First-principles data

Hf4TiWSi2O16 (P-4m2) was studied in PET-OMat-S (machine-learned potential), where its single-crystal elastic constant C11 equals 179.4 GPa, its single-crystal elastic constant C12 equals 254.3 GPa, its single-crystal elastic constant C13 equals 141.8 GPa, its single-crystal elastic constant C33 equals 364.3 GPa and its single-crystal elastic constant C44 equals -74.82 GPa.

HfZrTi2O8 (hafnium zirconium titanium oxide) (Pm) was studied in DFT (PBEsol), where its shortest O nearest-neighbour distance equals 1.898 Å and its maximum distance from O to its first-shell neighbors equals 2.275 Å.

Within SevenNet-0 (machine-learned potential), Nb4AsP3 (C2) is found to have a cell volume per atom of 16.7 Å^3/atom.

Within DFT-LDA, HfZr4O10 (hafnium zirconium oxide) (I4/m) (+1.5% (001) biaxial strain) (remark: doubtful: the result may have an error that comes from the set-up or the analysis) is found to have an electron effective mass of 0.76 m0.

Within DFT (PBE), Ir2PtPdSi4 (iridium platinum palladium silicide) (Pm) (-3.6% (001) biaxial strain) is found to have a near-Fermi-level density of states (DOS, window half-width ≈ 0.2 eV) of 0.145 states/eV per atom.

intermetallic Tm4Ni3Ga16 (P4/mmm) was studied in DFT (PBE), where its cell length a equals 6.053 Å and its unit-cell edge length c equals 10.94 Å.

ZrMn6Al3As3 (P-6m2) (+3% biaxial strain in the (0001) plane) was studied in DFT (PBEsol), where its perpendicular strain ε⊥ along the (0001) normal equals -1.038 %.

SnSi3 (tin silicide) (R3m) ([11-20] axis strained uniaxially by +0.5%) was studied in HSE06 hybrid DFT, where its calculated minimum direct band gap equals 0.925 eV.

Within PBE+U, Li14Co2O9 (P-3) is found to have an E_form of -1.97 eV/atom.

Within PET-OMat-S (machine-learned potential), Mo4GaSe8 (F-43m) (+0.5% biaxial strain in the (111) plane) is found to have a cell volume per atom of 21.0 Å^3/atom. In the lab, unstrained Mo4GaSe8 (F-43m) shows a volume of 20.26 Å³/atom (diffraction).

Within DFT (PBEsol), NbRuRhCo (Pmmm) is found to have an E_form of -0.27 eV/atom.

Co2AlO4 (Imma) was studied in PBE+U, where its cell length a equals 5.751 Å, its cell length b equals 5.790 Å and its unit-cell edge length c equals 8.150 Å.

ScB3O6 (C2) was studied in GW (G₀W₀@PBE), where its calculated band gap equals 7.56 eV.

Within PBE+D3(BJ), W4SSe7 (Pm) is found to have a calculated minimum direct band gap of 1.084 eV.

Within MACE-MPA-0 (machine-learned potential), HfNiSi2 (hafnium nickel silicide) (P4/mmm) is found to have an E_form of -0.44 eV/atom.

Within DFT (PBE), K2Te (Fm-3m) is found to have a cell volume per atom of 46.6 Å^3/atom. Measurements on it find a volume of 45.15 Å³/atom (diffraction).

Ag2CdVF7 (Imma) was studied in PBE+U, where its largest atomic spin magnetic moment equals 1.900 μB.

Within optB88-vdW, W3MoSe2Te6 (Pm) (-1% (001) biaxial strain) is found to have a calculated band gap of 0.00 eV.

HfNbCN (P4/mmm) was studied in DFT (PBEsol), where its E_form equals -1.28 eV/atom.

Ta2Mo2GeSi7 (Imm2) was studied in DFT (PBE), where its E_form equals -0.39 eV/atom.

intermetallic VAu7 (Fm-3m) was studied in DFT (PBEsol), where its E_form equals 0.06 eV/atom.

ThTi2O6 (thorium titanium oxide) (C2/c) ([010] axis strained uniaxially by +0.5%) was studied in DFT (PBEsol) (remark: without LO-TO splitting), where its highest optical phonon frequency at Γ equals 721 cm⁻¹. Experiment gives unstrained ThTi2O6 (brannerite (monoclinic), C2/m) a highest zone-centre phonon of 765 cm⁻¹ (ceramic, Raman spectroscopy).

Al2Se2Te (R-3m) (in the Ga2Se2Te lattice) was studied in PBE+D3(BJ), where its mean nearest-neighbour (NN) spacing equals 2.574 Å and its mean bond length between the Al site and its 3 nearest neighbours equals 2.486 Å.

Within PET-OMat-S+D3(BJ) (machine-learned potential), HfO2 (P42/nmc) is found to have a lowest q = 0 optical phonon frequency ν_opt (minus sign if imaginary) of 77.87 cm⁻¹.